First-principles data

At the DFT-r2SCAN level, ScAgS2O8 (C2/m) shows a lattice constant a of 8.386 Å, a lattice constant b of 5.347 Å, a lattice constant c of 7.302 Å, a density of 3.502 g/cm³, a mean distance to the nearest neighbour of 1.589 Å and a β of the conventional cell of 92.57 °. According to DFT-PBEsol, the Fe-Co-Ga compound FeCo4Ga (C2/m, #12) has a lattice constant a of 8.856 Å, a lattice constant b of 2.868 Å, a lattice constant c of 5.468 Å, a density of 9.080 g/cm³, a mean distance to the nearest neighbour of 2.408 Å and a β of the conventional cell of 107.9 °. According to DFT-r2SCAN, 3R-AgGaO2 has a lattice constant a of 2.991 Å, a lattice constant c of 18.63 Å, a density of 7.232 g/cm³ and a mean distance to the nearest neighbour of 2.024 Å. When it is measured, a = 2.989, c = 18.534 Å (3-layer polytype, powder). According to DFT-PBEsol, the Ir-Co-Ni compound Ir12Co2Ni (I4/m, #87) ((001)-plane biaxial strain: +0.8%) has a lattice constant a of 6.013 Å, a lattice constant c of 11.22 Å, a density of 20.33 g/cm³, a mean distance to the nearest neighbour of 2.649 Å, a shortest distance from Ir to its first shell of neighbours of 2.644 Å and a longest distance from Ir to its first shell of neighbours of 2.736 Å. According to r2SCAN+rVV10, W2MoSe4Te2 (P-6m2) has a lattice constant a of 3.377 Å, a lattice constant c of 20.95 Å, a density of 8.306 g/cm³ and a mean distance to the nearest neighbour of 2.598 Å. At the DFT-HSE06 level, zinc aluminum selenide (Zn3Al2Se6) (R3, #146) shows a lattice constant a of 6.905 Å, a lattice constant c of 19.35 Å, a density of 4.513 g/cm³ and a mean distance to the nearest neighbour of 2.398 Å. At the DFT-r2SCAN level, ordered BaZnGe0.5Sn0.5 (P-6m2, #187) (-1.5% [0001] uniaxial strain) shows a lattice constant a of 4.577 Å, a lattice constant c of 9.758 Å, a density of 5.598 g/cm³, a mean distance to the nearest neighbour of 2.941 Å, a shortest distance from Zn to its first shell of neighbours of 2.642 Å and a longest distance from Zn to its first shell of neighbours of 2.642 Å. According to DFT-r2SCAN, C4HfSi2W (P3m1, #156) (P3m1 ordered phase, 40% dissimilar pairs) has a lattice constant a of 3.214 Å, a lattice constant c of 11.06 Å, a density of 7.825 g/cm³ and a mean distance to the nearest neighbour of 1.949 Å. According to DFT-PBEsol, the Fe-Cu compound Fe3Cu5 (P2/m, #10) (remark: doubtful) has a lattice constant a of 5.109 Å, a lattice constant b of 3.479 Å, a lattice constant c of 5.122 Å, a density of 8.855 g/cm³, a mean distance to the nearest neighbour of 2.473 Å and a β of the conventional cell of 91.18 °. At the DFT-r2SCAN level, the Sc-Au-Cu compound Sc4Au3Cu (P4/mmm, #123) ((001)-plane biaxial strain: +0.75%) shows a lattice constant a of 3.375 Å, a lattice constant c of 13.33 Å, a density of 9.125 g/cm³, a mean distance to the nearest neighbour of 2.901 Å, a shortest distance from Cu to its first shell of neighbours of 2.855 Å and a longest distance from Cu to its first shell of neighbours of 2.855 Å. At the DFT-r2SCAN level, manganese iron tin fluoride (Mn3FeSn2F12) (C2, #5) shows a lattice constant a of 11.50 Å, a lattice constant b of 9.591 Å, a lattice constant c of 5.539 Å, a density of 4.248 g/cm³, a mean distance to the nearest neighbour of 2.102 Å and a β of the conventional cell of 118.6 °. At the DFT-r2SCAN level, the Mg-Rh-Pd-Ag compound Mg4RhPd2Ag (R-3m, #166) shows a lattice constant a of 4.479 Å, a lattice constant c of 21.95 Å, a density of 6.802 g/cm³, a mean distance to the nearest neighbour of 2.686 Å, a shortest distance from Ag to its first shell of neighbours of 2.775 Å and a longest distance from Ag to its first shell of neighbours of 3.150 Å. At the DFT-PBEsol level, yttrium cobalt germanide (YCoGe2) (Cmcm, #63) shows a lattice constant a of 4.092 Å, a lattice constant b of 16.39 Å, a lattice constant c of 4.096 Å, a density of 7.089 g/cm³ and a mean distance to the nearest neighbour of 2.466 Å. According to HSE06+D3, lithium yttrium bromide (LiYBr4) (P2/m, #10) (-1% [010] uniaxial strain) has a lattice constant a of 6.845 Å, a lattice constant b of 4.033 Å, a lattice constant c of 6.943 Å, a density of 3.798 g/cm³, a mean distance to the nearest neighbour of 2.763 Å and a shortest distance from Y to its first shell of neighbours of 2.742 Å. At the DFT-PBEsol level, CuAu-ordered GaP0.5As0.5 (P-4m2, #115) ((001)-plane biaxial strain: -1%) shows a lattice constant a of 3.883 Å, a lattice constant c of 5.595 Å, a density of 4.829 g/cm³, a mean distance to the nearest neighbour of 2.378 Å, a shortest distance from As to its first shell of neighbours of 2.423 Å and a longest distance from As to its first shell of neighbours of 2.423 Å. According to DFT-HSE06, beryllium cadmium zinc selenide (BeCdZnSe3) (Imm2, #44) (-3.6% [010] uniaxial strain) has a lattice constant a of 3.955 Å, a lattice constant b of 3.810 Å, a lattice constant c of 17.75 Å, a density of 5.262 g/cm³, a mean distance to the nearest neighbour of 2.384 Å and a shortest distance from Be to its first shell of neighbours of 2.266 Å. At the DFT-PBEsol level, magnesium aluminum bismuth oxide (Mg2AlBiO6) (R3, #146) shows a lattice constant a of 5.175 Å, a lattice constant c of 13.79 Å, a density of 5.929 g/cm³ and a mean distance to the nearest neighbour of 1.972 Å. According to DFT-HSE06, Y3AlTe6 (R-3) (at 1 GPa) has a lattice constant a of 7.388 Å, a lattice constant c of 20.02 Å, a density of 5.576 g/cm³, a mean distance to the nearest neighbour of 2.876 Å, a shortest distance from Te to its first shell of neighbours of 2.803 Å and a longest distance from Te to its first shell of neighbours of 3.072 Å. According to DFT-PBEsol, AgGdOSe (P4/nmm, #129) ((001)-plane biaxial strain: +1.5%) has a lattice constant a of 4.006 Å, a lattice constant c of 9.030 Å, a density of 8.252 g/cm³, a mean distance to the nearest neighbour of 2.511 Å, a shortest distance from Se to its first shell of neighbours of 2.737 Å and a longest distance from Se to its first shell of neighbours of 2.737 Å. At the r2SCAN+D3(BJ) level, palladium gold fluoride (PdAu2F5) (C2/m, #12) shows a lattice constant a of 6.591 Å, a lattice constant c of 4.199 Å, a density of 8.114 g/cm³, a mean distance to the nearest neighbour of 2.039 Å and a β of the conventional cell of 121.6 °. According to DFT-HSE06, Ag4Cd2SiGeS8 (Pm) has a lattice constant a of 6.634 Å, a lattice constant b of 7.766 Å, a lattice constant c of 7.100 Å, a density of 4.601 g/cm³, a mean distance to the nearest neighbour of 2.312 Å and a β of the conventional cell of 90.17 °. At the DFT-r2SCAN level, ferberite (FeO4W) (P2/c, #13) ((001)-plane biaxial strain: +1.5%) shows a lattice constant a of 4.748 Å, a lattice constant b of 5.772 Å, a lattice constant c of 4.904 Å, a density of 7.506 g/cm³, a mean distance to the nearest neighbour of 1.897 Å and a shortest distance from O to its first shell of neighbours of 1.817 Å. Experimentally, FeO4W (P2/c) has a = 4.742, b = 5.722, c = 4.971 Å (synchrotron powder XRD, on the paper's own axes). Experimentally, unstrained FeO4W (wolframite, P2/c) has a density of 7.52 g/cm³ (298 K, X-ray diffraction). According to DFT-r2SCAN, niobium arsenide (NbAs) (I4_1md, #109) has a lattice constant a of 3.456 Å, a lattice constant c of 11.78 Å, a density of 7.919 g/cm³, a mean distance to the nearest neighbour of 2.625 Å, a shortest distance from Nb to its first shell of neighbours of 2.625 Å and a longest distance from Nb to its first shell of neighbours of 2.629 Å. Experimentally, it has a = 3.452, c = 11.68 Å (NbAs type) and a density of 7.93 g/cm³ (tetragonal). According to DFT-r2SCAN, titanium platinum nickel germanide (Ti5Pt4NiGe5) (R3m, #160) has a lattice constant a of 4.165 Å, a lattice constant c of 51.05 Å, a density of 9.366 g/cm³, a mean distance to the nearest neighbour of 2.524 Å, a shortest distance from Ni to its first shell of neighbours of 2.407 Å and a longest distance from Ni to its first shell of neighbours of 2.520 Å. At the r2SCAN+D3(BJ) level, AgO3Se (C2/m, #12) shows a lattice constant a of 6.422 Å, a lattice constant b of 7.603 Å, a lattice constant c of 7.103 Å, a density of 4.982 g/cm³, a mean distance to the nearest neighbour of 1.789 Å and a β of the conventional cell of 115.5 °. According to DFT-r2SCAN, Ge5Se7 (C2/m, #12) (+1% [100] uniaxial strain) has a lattice constant a of 13.00 Å, a lattice constant b of 3.714 Å, a lattice constant c of 12.40 Å, a density of 5.186 g/cm³, a mean distance to the nearest neighbour of 2.557 Å and a shortest distance from Ge to its first shell of neighbours of 2.518 Å. At the DFT-PBEsol level, the Hf-V-Fe compound Hf3VFe4 (P4/mmm, #123) shows a lattice constant a of 3.031 Å, a lattice constant c of 12.16 Å, a density of 12.04 g/cm³ and a mean distance to the nearest neighbour of 2.605 Å. According to DFT-r2SCAN, Ir5Pd (P-3m1) has a lattice constant a of 2.728 Å, a lattice constant c of 13.38 Å, a density of 20.55 g/cm³ and a mean distance to the nearest neighbour of 2.707 Å. At the DFT-PBEsol level, silver bismuth antimonide (AgBi2Sb) (Pmmm, #47) (remark: doubtful) shows a lattice constant a of 4.246 Å and a lattice constant b of 4.365 Å. At the DFT-PBEsol level, the Ni-Cu-Pt compound NiCuPt (Imma, #74) (at a pressure of 4.5 GPa) shows a lattice constant a of 4.640 Å, a lattice constant b of 4.665 Å, a lattice constant c of 6.623 Å, a density of 14.70 g/cm³ and a mean distance to the nearest neighbour of 2.457 Å. At the DFT-r2SCAN level, the Ta-Rh compound TaRh (Pmma, #51) shows a lattice constant a of 13.70 Å, a lattice constant b of 2.848 Å, a lattice constant c of 4.807 Å, a density of 15.08 g/cm³ and a mean distance to the nearest neighbour of 2.746 Å. At the DFT-PBEsol level, Hg2MgSSe2 (Cmc2_1, #36) shows a lattice constant a of 12.68 Å, a lattice constant b of 7.308 Å, a lattice constant c of 6.920 Å, a density of 6.376 g/cm³ and a mean distance to the nearest neighbour of 2.527 Å.